Calculated properties

| compound | space group | functional | result | expt. |
|---|---|---|---|---|
| Na2MgGeS4 | Pc | r²SCAN+rVV10 | largest squared coupling factor of the longitudinal thickness mode 21.7 %; d_33,max 34.8 pC/N; highest longitudinal piezoelectric stress constant 0.89 C/m²; maximum effective transverse piezoelectric coefficient e31,f 0.90 C/m²; piezoelectric voltage coefficient g_33 along the direction of its maximum 310.8 mV m/N; (e31,f²/ε)_max 8.1 GPa | - |
| inverse Heusler NiFe2Si | - | r2SCAN | net spin moment 1.36 μB per atom | saturation moment per atom = 1.025 μB (inverse Heusler, Hg2CuTi type, SQUID magnetometry) |
| CuSi2P2 | I41/amd | PBEsol, at 300 K with vibrations | atomic volume at 300 K with phonon contributions (PBEsol) 18.03 Å^3/atom | - |
| KSbCl6 | C2/c | r²SCAN+rVV10 | net spin moment 0.00 μB per atom | - |
| GaNH2 | P-3m1 | r²SCAN+rVV10 | density 3.37 g/cc; ΔE vs. competing phases 46 meV atom⁻¹; E_coh per atom 3.44 eV/atom | - |
| Li6NCl3 | R-3 | r²SCAN+D4 | net spin moment 0.00 μB per atom | - |
| Sc2AgKO4 | P-3m1 | r²SCAN+rVV10 | density 4.60 g/cc; ΔE vs. competing phases 0 meV atom⁻¹; E_coh per atom 5.80 eV/atom | - |
| Sr2SBr2 | P-3m1 | optB86b-vdW | atomic volume 32.2 Å^3/atom | - |
| In2TeSe2 | Cc | r²SCAN+rVV10 | electron DOS mass 0.14 m_0; electron effective mass in the lightest direction 0.14 m_0; effective electron mass m_n* in the direction of largest mass 0.17 m_0; splitting between the lowest and next conduction bands at the conduction band minimum 0.47 eV; hole density-of-states effective mass 1.15 m_0; minimum eigenvalue of the hole effective-mass tensor 0.52 m_0 | - |
| Cu2LiRbBr4 | I222 | r²SCAN+rVV10 | dn_avg/dP 61.79 10⁻³ per GPa; highest photoelastic stress coefficient 59 per TPa; maximum acousto-optical figure of merit n⁶p²/(ρv³) for longitudinal sound waves 97.22 10⁻¹⁵ s³/kg; Brillouin figure (n⁷p²/ρv)_max 862.6 10⁻⁹ m² s/kg | - |
| TaBiSr2O6 | C2/m | HSE06 | calculated direct gap E_g^dir 3.59 eV | - |
| boron nitride (BN) | P63/mmc | r²SCAN, of the electrons alone, at long wavelengths | index of refraction 1.924; birefringence 0.492 | refractive index = 1.952 (3-coordinated, at 589 nm, mean over crystal directions), size of the birefringence = 0.9 (hexagonal layered (hBN), single crystal, at 250 nm, optically negative, imaging spectroscopic ellipsometry) |